At the LDA level, BaCaW2O8 in I-4m2 (remark: doubtful: it includes the strain energy of another functional's geometry) shows an E_f of -2.9 eV atom⁻¹.
At the r2SCAN+D3(BJ) level, CIN in R3m (external pressure of 4 GPa) shows a frequency of the lowest Γ-point optical mode (negative values denote imaginary frequencies) of 177.3 1/cm.
According to GGA-PBEsol, Cr2CSn in P63/mmc has a mean atomic volume of 13 Å3/atom.
At the GGA-PBEsol level, LaPtGeN in P4/nmm shows a density of electronic states g(E) within roughly 0.2 eV on either side of the Fermi level of 0.365 states/eV per atom.
According to r²SCAN, CaY2InC in P4/mmm (remark: doubtful) has an unscreened plasma frequency along c of 2.105 eV and a bulk resistivity × MFP, c direction of 26.71 10⁻¹⁶ Ω m².
According to GGA-PBEsol, Zn4Si in Im-3m has a density of electronic states g(E) within roughly 0.2 eV on either side of the Fermi level of 0.314 states/eV per atom, a GH of 23.45 GPa, a modulus of elasticity (Hill average) of 63.00 GPa, a second-order elastic constant C11 of 77.90 GPa, a second-order elastic constant C12 of 61.67 GPa and a second-order elastic constant C44 of 46.00 GPa.
According to r2SCAN+rVV10, ScNiCu in Cmcm has an E_f of -0.4 eV atom⁻¹.
According to vdW-DF3-opt1, ZrTiS6 in Pm has a mean atomic volume of 19 Å3/atom.
At the DD-r2SCANH level, AuAlO2 in Pna21 shows a calculated direct gap Eg,dir of 4.109 eV.
At the AM05 level, Pt8Sn in I4/mmm shows a calculated band gap of 0.0 eV.
According to r2SCAN+SOC, W5Mo in P-3m1 (at the lattice parameters of Ta5Mo) has a calculated band gap of 0.0 eV.
According to rev-vdW-DF2, LaPtGa3 in I4mm has a mean atomic volume of 20 Å3/atom.
At the rev-vdW-DF2 level, GaVO4 in I41/amd (at 6 GPa) shows a calculated direct gap Eg,dir of 2.628 eV.
At the r²SCAN level, InGa2NSb2 in Cm shows a crystallographic density Dx of 6.056 g/cc, an average distance from each atom to its closest neighbor of 2.254 angstrom, a unit cell dimension a of 13.52 angstrom, a lattice parameter b of 3.970 angstrom, a unit-cell parameter c of 5.728 angstrom and a conventional unit-cell parameter β of 114.1 °.
According to r2SCAN+D3(BJ), CdHgZn2Te4 in I-4 has a conduction-band effective mass of 0.08 m_e.
At the r²SCAN level, Na2LaBiS4 in P2/m (+1% uniaxial strain parallel to [100]) shows a longest La–neighbour distance in the first coordination sphere of 2.898 angstrom and an average transverse strain of -0.201 %.
At the r2SCAN+rVV10 level, L12 MnNi3 in Pm-3m (+1% uniaxial strain along [001]) shows a total magnetic moment per atom of 1.4 μB per atom. Experimentally, unstrained MnNi3 (Cu3Au type, Pm-3m) has a saturation moment per atom of 1.1 μB (0 K, ordered).
According to r²SCAN, LiCu2Sb2 in I4/mmm has a crystallographic density Dx of 6.004 g/cc, an average distance from each atom to its closest neighbor of 2.736 angstrom, a unit cell dimension a of 4.280 angstrom, a unit-cell parameter c of 11.40 angstrom and an average Sb-site bond length (5 nearest neighbors) of 2.628 angstrom.
At the PET-OMAD-S (machine-learned potential) level, Y4Se3S in Pm-3m (remark: without LO-TO splitting) shows a maximum zone-center phonon frequency (no LO-TO splitting) of 243 1/cm.
At the GGA-PBEsol level, Hf2SnSTe3Se2 in P1 (remark: doubtful: it includes the strain energy of another functional's geometry) shows an enthalpy of mixing ΔH_mix from the Cm end members Hf2SnSSe5 and Hf2SnSTe5 of 10.22 meV/atom.
At the GGA-PBEsol level, Pt3Si in I4/mcm shows a density of electronic states g(E) within roughly 0.4 eV on either side of the Fermi level of 0.386 states/eV per atom and a largest normal-mode wavenumber at the simulation cell's Brillouin-zone center of 392.7 1/cm.
At the GGA-PBEsol level, Mg4Ta2O9 in P63/m shows a mean atomic volume of 11 Å3/atom. In experiments on Mg4Ta2O9 (P-3c1), the volume is 10.82 Å³/atom (diffraction).
At the LDA level, KMg2Cd2As3 in R-3m shows a mean atomic volume of 24 Å3/atom.
At the GGA-PBEsol level, Ti2WNi in Fm-3m (+1.5% uniaxial strain parallel to [001]) shows a calculated band gap of 0.0 eV.
According to r²SCAN, Cd3Au3Ag2 in C2/m (remark: doubtful: two programs disagree under PBEsol) has an average distance from each atom to its closest neighbor of 2.904 angstrom.
At the HSE06 level, Lu2ScZrP4 in P2/m shows a density of electronic states g(E) within roughly 0.2 eV on either side of the Fermi level of 0.183 states/eV per atom.
At the GGA-PBEsol level, CaTlO6Br in P312 shows a mean atomic volume of 13 Å3/atom.
At the GGA-PBEsol level, hexagonal β-CuCNS (+1% (10-10) biaxial strain) shows a mean atomic volume of 17 Å3/atom. Experimentally, unstrained CuCNS (Pbca) has a volume of 16.53 Å³/atom (diffraction).
According to SevenNet-l3i5 (machine-learned potential), MgRuO4Cl in C2/m has a mean atomic volume of 19 Å3/atom.
According to HSE06, K3YI6 in R-3 has a largest normal-mode wavenumber at the simulation cell's Brillouin-zone center of 156.7 1/cm.
According to GGA-PBEsol, InAl3P4 in P3m1 has a frequency of the lowest Γ-point optical mode (negative values denote imaginary frequencies) of 56.26 1/cm, an average electronic part of the relative permittivity of 8.866, a n∞ (orientational average) of 2.978 and a refractive index difference ne − no of 0.087.
According to r²SCAN, CdHg4Se4Te in Imm2 has an E_f of -0.3 eV atom⁻¹.